* monoclinic EuWF₆ (space group C2/m): HSE06 calculated least direct gap 0.40 eV
* monoclinic CsThSe₂F (space group P2₁/m): HSE06 calculated least direct gap 3.35 eV, calculated band gap with spin-orbit coupling 3.27 eV, calculated least direct gap with spin-orbit coupling 3.27 eV
* Ba5In4Te4S7 (space group Imm2): HSE06 calculated least direct gap 2.05 eV, calculated band gap with spin-orbit coupling 1.97 eV, calculated least direct gap with spin-orbit coupling 1.97 eV [measured: band gap = 2.13 eV (optical absorption edge)]
* tetragonal Ag₆SiO₄(SO₄) (space group I4₁/amd): HSE06 calculated least direct gap 0.91 eV, calculated band gap with spin-orbit coupling 0.90 eV, calculated least direct gap with spin-orbit coupling 0.90 eV
* RbGaBiH (space group P3m1): HSE06 calculated least direct gap 0.36 eV, calculated band gap with spin-orbit coupling 0.00 eV
* YNp2O6 (space group P-3m1): HSE06 calculated least direct gap 0.72 eV
* CuGaSiSe4 (space group I-4): HSE06 calculated least direct gap 2.64 eV, calculated band gap with spin-orbit coupling 2.58 eV
* K2TlGaBr4 (space group P2/m): HSE06 calculated least direct gap 3.90 eV, calculated band gap with spin-orbit coupling 3.79 eV, calculated least direct gap with spin-orbit coupling 3.79 eV
* monoclinic Ba₂PtNpO₆ (space group C2/m): HSE06 calculated least direct gap 2.25 eV
* triclinic C₂₈H₂₂Br₄O₄ (space group P-1): HSE06 calculated least direct gap 1.36 eV, calculated band gap with spin-orbit coupling 1.32 eV
* triclinic C₁₄H₁₄B₂N₂O₁₂Pt (space group P-1): HSE06 calculated least direct gap 3.08 eV, calculated band gap with spin-orbit coupling 2.82 eV, calculated least direct gap with spin-orbit coupling 2.82 eV
* orthorhombic BaFe₂Nb₂O₉ (space group Fmm2): HSE06 calculated least direct gap 2.63 eV
* monoclinic LiNiO₂ (space group P2₁/c): HSE06 calculated least direct gap 2.62 eV [measured: LiNiO2 (R-3m): band gap = 0.4 eV (powder)]
* monoclinic RbCrP₂O₅S₂ (space group C2): HSE06 calculated least direct gap 3.94 eV
* monoclinic NaSbBr₄ (space group C2/c): HSE06 calculated least direct gap 3.42 eV, calculated band gap with spin-orbit coupling 3.28 eV, calculated least direct gap with spin-orbit coupling 3.28 eV
* Ba2CuZn2P3 (space group P63/mmc): HSE06 calculated least direct gap 0.85 eV, calculated band gap with spin-orbit coupling 0.51 eV, calculated least direct gap with spin-orbit coupling 0.84 eV
* monoclinic SrCoF₄ (space group P2₁): HSE06 calculated least direct gap 5.15 eV
* rhombohedral Li₃Sc₃GeSe₈ (space group R-3m): HSE06 calculated least direct gap 0.06 eV, calculated band gap with spin-orbit coupling 0.00 eV
* monoclinic K₂SbB₃O₈ (space group P2₁/c): HSE06 calculated least direct gap 5.85 eV, calculated band gap with spin-orbit coupling 5.79 eV, calculated least direct gap with spin-orbit coupling 5.86 eV
* Sr2PoBr2 (space group P-3m1): r2SCAN+rVV10 calculated least direct gap 3.05 eV, calculated band gap with spin-orbit coupling 2.42 eV
* triclinic EuMoO₄Cl (space group P-1): r2SCAN calculated least direct gap 0.38 eV
* monoclinic SrSiN₂ (space group P2₁/c): HSE06 calculated least direct gap 4.22 eV, calculated band gap with spin-orbit coupling 4.08 eV [measured: optical gap = 4.2 eV (roughly, at an unstated temperature)]
* orthorhombic GeSeBr₂ (space group Pnna): r2SCAN+rVV10 calculated least direct gap 2.29 eV
* trigonal CaMgNiF₆ (space group P-31c): HSE06 calculated least direct gap 6.65 eV